Calculated properties

Measurements on unstrained Zr3Au (Pm-3n) find a volume of 20.64 Å³/atom (diffraction). EAM (force field) gives A15 Zr₃Au [Pm-3n] ((110)-plane biaxial strain: +2%) a V/N of 23.2 Å³/atom.
SevenNet-l3i5+D3(BJ) (machine-learned potential) predicts that KLaSn₂O₆ [P4/mmm] has a V/N of 13.6 Å³/atom.
MACE-MPA-0 (machine-learned potential) gives La₃Ti₂N₃O₄ [I-4m2] (-1% [110] uniaxial strain) a V/N of 13.4 Å³/atom.
r2SCAN gives Ag3CuSn2 [Immm] a V/N of 19.6 Å³/atom.
PW91 gives Cu₃TaAs₂I₂ [Cmm2] a V/N of 25.7 Å³/atom.
r2SCAN+rVV10 predicts that ordered Ge₀.₅Sn₀.₅O [P4mm] has a V/N of 15.3 Å³/atom.
PBE predicts that ErNiAuGa2 [P4/nmm] has a V/N of 17.8 Å³/atom.
MACE-MPA-0 (machine-learned potential) gives CaZr₂Pb₂ [P4/nmm] a V/N of 28.8 Å³/atom.
GFN1-xTB (tight binding) predicts that SiGe [R-3m] has a V/N of 23.2 Å³/atom.
PBE predicts that Pb₂CdAs₂ [Cmc2₁] has a V/N of 28.6 Å³/atom.
Stillinger-Weber (force field) gives ordered Cd₀.₅Hg₀.₅Te [Pmc2₁] (+1.2% [100] uniaxial strain) a V/N of 34.0 Å³/atom.
In experiments on TiN (Fm-3m), the volume is 9.49 Å³/atom (diffraction). SevenNet-0 (machine-learned potential) predicts that rock-salt TiN [Fm-3m] has a V/N of 9.6 Å³/atom.
Experiment gives FeSe (P4/nmm) a volume of 19.65 Å³/atom (293 K, diffraction). rev-vdW-DF2 predicts that FeSe [Pnma] has a V/N of 14.0 Å³/atom.
PBE+D3(BJ) gives In3GaSe4 [P3m1] (+1% uniaxial strain along [11-20]) a V/N of 28.4 Å³/atom.
LDA gives CuPt-ordered In₀.₅Ga₀.₅Sb [R3m] a V/N of 30.8 Å³/atom.
SevenNet-0 (machine-learned potential) gives NbCu [R-3m] a V/N of 15.8 Å³/atom.
PBE gives Li3Ag3PAs [P3m1] a V/N of 17.1 Å³/atom.
EAM (force field) predicts that Fe₄CoPt₃ [I4/mmm] ((001)-plane biaxial strain: -1.2%) has a V/N of 12.3 Å³/atom.
PBE gives RbAu3S2 [C2/m] (-1.5% uniaxial strain along [010]) a V/N of 29.4 Å³/atom.
LDA predicts that In4GaAlN6 [P3m1] (+2% uniaxial strain along [11-20]) has a V/N of 13.7 Å³/atom.
SevenNet-0 (machine-learned potential) predicts that ordered In₀.₅Al₀.₅P₀.₅Sb₀.₅ [R3m] ((0001)-plane biaxial strain: +1.5%) has a V/N of 27.9 Å³/atom.
MACE-MPA-0+D3(BJ) (machine-learned potential) predicts that ordered AgTa₀.₅Nb₀.₅O₃ [R-3] has a V/N of 12.3 Å³/atom.
rVV10 predicts that AlBCS [P3m1] has a V/N of 12.3 Å³/atom.
SevenNet-l3i5 (machine-learned potential) predicts that LiMgZnMn₃O₈ [R3m] ((0001)-plane biaxial strain: -2.25%) has a V/N of 10.4 Å³/atom.
When MgF2 (P42/mnm) is measured, the volume is 10.73 Å³/atom (diffraction). vdW-DF-C09 predicts that rutile MgF₂ has a V/N of 11.1 Å³/atom.
PET-MAD-S 1.6 (machine-learned potential) gives NiCu2 [I4/mmm] (+0.8% biaxial strain in the (001) plane) a V/N of 11.1 Å³/atom.
PET-MAD-S 1.6 (machine-learned potential) predicts that ordered Ge₀.₅Si₂.₅N₄ [Pm] ((010)-plane biaxial strain: +3%) has a V/N of 11.2 Å³/atom.
PBE+U gives Rb₃RuF₆ [I4/mmm] a V/N of 20.3 Å³/atom.
PBEsol gives Hf3Sb2S3 [P-62m] a V/N of 22.2 Å³/atom.
r2SCAN predicts that VWCN [R3m] (+2% [0001] uniaxial strain) has a V/N of 9.9 Å³/atom.
PBE gives HfCoSi [F-43m] (at 16 GPa) a V/N of 14.8 Å³/atom.
MACE-MPA-0 (machine-learned potential) predicts that TiCoNi₂Al₂ [Amm2] (+1.6% [010] uniaxial strain) has a V/N of 12.6 Å³/atom.